Calculated properties

Hf₃MoN₃ (space group #160), external pressure of 3 GPa; GGA-PBEsol; density of states within about 0.2 eV of the Fermi level: 0.747 states/eV per atom
NiIr₂Ge₂ (space group #127), external pressure of 5 GPa; GGA-PBEsol; density of states within about 0.2 eV of the Fermi level: 0.505 states/eV per atom
WRhNi₂ (space group #123), in the TaRhNi₂ lattice; GGA-PBEsol; density of states within about 0.2 eV of the Fermi level: 1.363 states/eV per atom; mean Fermi velocity: 2.168 10⁵ m/s; shear modulus (Hill average): 87.93 GPa; Young's modulus (Hill average): 236.2 GPa; elastic constant C11: 371.5 GPa; elastic constant C12: 208.1 GPa
VMn2Si (space group P4/mmm); GGA-PBEsol; density of states within about 0.2 eV of the Fermi level: 0.830 states/eV per atom; mean Fermi velocity: 2.390 10⁵ m/s; spin polarisation near the Fermi level: -48.61 %; largest spin moment on one atom: 0.523 μB
Ni3In2Se2 (space group R-3m), +0.5% uniaxial strain along [1-100]; GGA-PBEsol; density of states within about 0.2 eV of the Fermi level: 0.536 states/eV per atom; energy relative to the unstrained cell: 0.101 meV/atom; uniaxial stress, positive in tension: 0.422 GPa
NbNi₂ (space group #227), biaxial ε_∥ = +1.6%, (001) plane; MN15-L; density of states within about 0.2 eV of the Fermi level: 1.702 states/eV per atom
PtS₂ (space group #58); HSE; density of states within about 0.2 eV of the Fermi level: 0.112 states/eV per atom
Fe₂Pt₇ (space group #162); WC; density of states within about 0.2 eV of the Fermi level: 0.891 states/eV per atom; spin polarisation near the Fermi level: -22.82 %; largest spin moment on one atom: 3.183 μB
Hf₄CdGaN₂ (space group #187); GGA-PBEsol; density of states within about 0.2 eV of the Fermi level: 0.322 states/eV per atom
LuYAl6 (space group P4/mmm); LDA (VWN); density of states within about 0.2 eV of the Fermi level: 0.343 states/eV per atom
RhCo₂Ni₂Al₅ (space group #123); optB88-vdW; density of states within about 0.2 eV of the Fermi level: 0.510 states/eV per atom
Ba₃O (space group #67); HSEsol+SOC; density of states within about 0.2 eV of the Fermi level: 0.865 states/eV per atom
Mo3Co2Cu3 (space group R32), on the lattice of Mo3Rh2Cu3; GGA-PBEsol; density of states within about 0.2 eV of the Fermi level: 0.946 states/eV per atom; spin polarisation near the Fermi level: -3.31 %; shear modulus (Hill average): 54.29 GPa; Young's modulus (Hill average): 145.6 GPa; elastic constant C11: 223.6 GPa; elastic constant C12: 111.6 GPa
Ca₂CdPt₄Ge₃ (space group #115); rev-vdW-DF2; density of states within about 0.2 eV of the Fermi level: 0.559 states/eV per atom
Mg₂Hf₂Sc (space group #139); GGA-PBEsol (remark: doubtful); density of states within about 0.2 eV of the Fermi level: 0.883 states/eV per atom
InGa₄P₃Bi₂ (space group #160), in the InGa₄As₃Bi₂ lattice; GGA-PBEsol; density of states within about 0.2 eV of the Fermi level: 0.118 states/eV per atom
Mg₂Sc₆O (space group #225), biaxial ε_∥ = -4.5%, (110) plane; SCAN+rVV10; density of states within about 0.2 eV of the Fermi level: 0.961 states/eV per atom; energy relative to the unstrained cell: 44.25 meV/atom; mean in-plane stress, positive in tension: -7.663 GPa
BaRh3Zn2 (space group P6/mmm), -3.6% biaxial strain in the (0001) plane; r²SCAN (remark: doubtful: the average over energy may be far from the value at the Fermi level itself, and can even change the other way); density of states within about 0.2 eV of the Fermi level: 0.996 states/eV per atom
AgCu₂In₅ (space group #8); HSE (remark: doubtful: the k-mesh, or the interpolation on it, may be too coarse); density of states within about 0.2 eV of the Fermi level: 0.291 states/eV per atom
CoGeO₃ (space group #63); GGA-PBEsol (remark: not the ground state); density of states within about 0.2 eV of the Fermi level: 0.324 states/eV per atom; spin polarisation near the Fermi level: -99.99 %; largest spin moment on one atom: 2.543 μB [experimental value: CoGeO3 (C2/c): ordered moment = 2.86 μB (single crystal, for Co, 3 K, single-crystal neutron diffraction)]
ZrNbC2 (space group P4/mmm); GGA-PBEsol; density of states within about 0.2 eV of the Fermi level: 0.312 states/eV per atom; mean Fermi velocity: 6.752 10⁵ m/s
La₄Ir₃Sn (space group #25), external pressure of 3 GPa; r²SCAN; density of states within about 0.2 eV of the Fermi level: 0.552 states/eV per atom
UFe₂P₂ (space group #129); GGA-PBEsol (remark: doubtful); density of states within about 0.2 eV of the Fermi level: 0.980 states/eV per atom; spin polarisation near the Fermi level: 39.73 %
Hg₂ZnSe₃ (space group #164); HISS; density of states within about 0.2 eV of the Fermi level: 0.315 states/eV per atom